{"compound": "Sn₇BiO₁₆", "space_group": "Immm, No. 71", "system": "(010) slab", "method": "DFT-r2SCAN", "ionisation energy [eV]": 7.43}
{"compound": "SnHgCuAgSe₄", "space_group": "I4̄, No. 82", "system": "interstitial Mg atom", "method": "the study of a defect (r²SCAN, against HSE06's band edges)", "mid-gap defect formation energy in the most favourable chemical-potential limit [eV]": 0.77, "energy to form the interstitial from its elemental reservoir at a mid-gap Fermi level [eV]": -1.72}
{"compound": "Ni4Ge3Si", "space_group": "P21/m", "method": "RPBE", "RPBE ΔE_ads(*H) [eV]": -0.04, "RPBE Ead(OH) [eV]": -0.22, "E_ads(H) − E_ads(OH) (RPBE) [eV]": 0.18}
{"compound": "Ti6CN2", "space_group": "C2/m", "system": "(001) surface", "method": "DFT-r2SCAN", "remark": "on (001), with the saddle 0.88 eV below the gas", "r2SCAN E_act for surface dissociation of NH₃ (gas-phase initial state) [eV]": 0.00}
{"compound": "CuAs₂", "space_group": "P2₁/c, No. 14", "method": "the study of doping limits (r²SCAN, against HSE06's band edges)", "n-type doping limit below the conduction band minimum [eV]": 0.22, "EF − EV at the p-type doping limit [eV]": -0.43, "minimum of the electron and hole doping limits [eV]": -0.43}
{"compound": "B2 CoGa", "space_group": "Pm-3m", "method": "DFT-r2SCAN", "volumetric mass density [g cm⁻³]": 9.17, "E_compound − E_competing phases [meV atom⁻¹]": -13, "E_coh [eV per atom]": 3.97, "electronic DOS g(EF) [per eV per atom]": 0.31}
{"compound": "Cu3Mn3Te8", "space_group": "R-3m", "method": "r²SCAN+rVV10", "cell volume per atom [A^3/atom]": 24.8}
{"compound": "Al₂Cr₃B₂", "space_group": "Cmmm, No. 65", "method": "DFT-r2SCAN", "net magnetic moment μ [μB per atom]": 0.00}
{"compound": "ordered ZnSe₀.₈₇₅S₀.₁₂₅", "space_group": "F4̄3m, No. 216", "system": "Bi incorporated on the S sublattice", "method": "the study of a defect (r²SCAN, against HSE06's band edges)", "mid-gap defect formation energy in the most favourable chemical-potential limit [eV]": 1.51, "defect formation energy at mid-gap on the lowest-energy site under the most favorable growth conditions [eV]": 1.51}
{"compound": "NaPt4Ge4", "space_group": "I422", "method": "DFT-r2SCAN", "net magnetic moment μ [μB per atom]": 0.00}
{"compound": "BeZnO₂", "space_group": "I4̄2d, No. 122", "method": "a hybrid's calculation of manganese's light (HSE06 ΔSCF on r²SCAN+U's structure, scaled to measurement)", "emission energy Eem of Mn²⁺ [eV]": 2.204}
{"compound": "LiLa(CN2)2", "space_group": "P21/m", "system": "(001) surface", "method": "r²SCAN+rVV10", "γ_surf [J/m²]": 0.59}
{"compound": "TiHf₂N₃", "space_group": "I4/mmm, No. 139", "system": "interstitial He atom", "method": "DFT-r2SCAN", "binding energy of a single interstitial He atom [eV]": -4.12, "relaxation volume of one He interstitial [Å³]": 5.7, "change in the cell's net magnetic moment due to a single helium interstitial [μ_B]": 0.00}
{"compound": "B1 ZrC", "method": "DFT-PBEsol", "shear modulus [GPa]": 171, "modulus of elasticity in tension [GPa]": 413, "measured": "shear modulus = 172 GPa (single crystal, 298 K, carbon-deficient, C/Zr 0.89-0.94), Young's modulus = 400 GPa (298 K)"}
{"compound": "RuSb", "space_group": "Pnma, No. 62", "system": "(001) slab", "method": "DFT-PBEsol", "γ_surf [J/m²]": 1.58}
{"compound": "Ga2GeTe", "space_group": "I-42d", "method": "r²SCAN+rVV10", "cell volume per atom [A^3/atom]": 26.2}
{"compound": "alpha-quartz GeO₂", "method": "DFT-r2SCAN", "shear modulus [GPa]": 27, "modulus of elasticity in tension [GPa]": 67, "measured": "GeO2 (amorphous, glass): Young's modulus = 43.3 GPa; GeO2 (rutile, P42/mnm): shear modulus = 150.9 GPa (293 K, Hill average of single-crystal elastic constants, ultrasonic pulse)"}
{"compound": "BiAlO2", "space_group": "P63/mmc", "method": "DFT-r2SCAN", "formation energy [eV per atom]": -2.01}
{"compound": "Sr24Nb15TeO64", "space_group": "R3m", "method": "DFT-r2SCAN", "cell volume per atom [A^3/atom]": 15.7}
{"compound": "Ag₂K₂GeSe₄", "space_group": "Fddd, No. 70", "method": "DFT-r2SCAN", "net magnetic moment μ [μB per atom]": 0.00}
{"compound": "NiNb₄Si", "space_group": "P4/mcc, No. 124", "system": "(111) slab, no spin", "method": "DFT-r2SCAN", "γ_surf [J/m²]": 2.63}
{"compound": "BiGdCaBaO₆", "space_group": "P1̄, No. 2", "system": "(1̄12) slab", "method": "DFT-r2SCAN", "γ_surf [J/m²]": 0.98}
{"compound": "Ga₂BeS₄", "space_group": "I4̄2m, No. 121", "method": "DFT-PBEsol", "hydrogenic donor ionization energy ED [meV]": 44.2, "hydrogenic donor radius [Å]": 17.6, "static dielectric constant for point-charge screening": 9.2}
{"compound": "Ga₂Ba₂O₅", "space_group": "Pbca, No. 61", "method": "DFT-r2SCAN", "maximum zone-center phonon frequency without the nonanalytic correction [cm^-1]": 705}
{"compound": "In₂Ba₃O₆", "space_group": "Pmc2₁, No. 26", "method": "r²SCAN (on a learned potential's structures, which DFT didn't relax again where its forces were small, with any size correction from that potential's own relaxations)", "remark": "here with no correction for the supercell's size", "copper interstitial migration energy along the most favorable pathway [eV]": 1.501}
{"compound": "Heusler SnTiCo₂", "system": "start: r²SCAN", "method": "G0W0@r²SCAN", "G0W0 quasiparticle weight at the Fermi level (r2SCAN starting point)": 0.64, "G0W0 band narrowing at the Fermi level (r2SCAN starting point) [%]": 14, "G0W0 occupied bandwidth (r2SCAN starting point) [eV]": 7.05}
{"compound": "Sc₂Se₂S", "space_group": "R3̄m, No. 166", "method": "rev-vdW-DF2", "net magnetic moment μ [μB per atom]": 0.00}
{"compound": "GaInBa₂O₅", "space_group": "Imma, No. 74", "method": "DFT-r2SCAN", "volumetric mass density [g cm⁻³]": 6.33, "E_compound − E_competing phases [meV atom⁻¹]": -27, "E_coh [eV per atom]": 5.09}
{"compound": "Mg₆SeS₅", "space_group": "C2/m, No. 12", "method": "DFT-HSE06", "calculated minimum direct energy gap [eV]": 3.62}
{"compound": "AlPdLi₂", "space_group": "F4̄3m, No. 216", "system": "partner: Al(111), face: (1 1 1)", "method": "DFT-r2SCAN", "adhesion work on the Al(111) surface (r2SCAN meta-GGA) [J/m²]": 1.38, "Wad/W_coh with Al(111) (r2SCAN)": 0.73}
{"compound": "PrNaO₂", "space_group": "I4₁/amd, No. 141", "method": "DFT-r2SCAN", "bulk modulus B [GPa]": 90}
{"compound": "Li2HgSiO4", "space_group": "I-42m", "method": "DFT-HSE06", "calculated minimum direct energy gap [eV]": 3.76, "calculated energy gap including spin-orbit interaction [eV]": 2.69}